At the r2SCAN level, InGa3As2Bi2 (space group Pmm2, No. 25) shows a density of 6.471 g/cm³, a mean distance to the nearest neighbour of 2.591 Å, a lattice constant a of 4.324 Å, a lattice constant b of 8.604 Å, a lattice constant c of 6.151 Å and a mean distance from the Bi site to its 4 nearest neighbours of 2.738 Å.
According to HSE06, YScCu2O4 (space group P-3m1) (-3.6% biaxial strain in the (0001) plane) has a computed smallest direct gap of 3.938 eV.
At the r2SCAN level, Ge2Sb2Te3S2 (space group Cm, No. 8) shows a formation energy of -0.07 eV/atom.
At the LDA level, bct Sn (space group I4/mmm, No. 139) shows a volume of 25.7 Å³/atom. In the lab, it shows a volume of 29.51 Å³/atom (diffraction).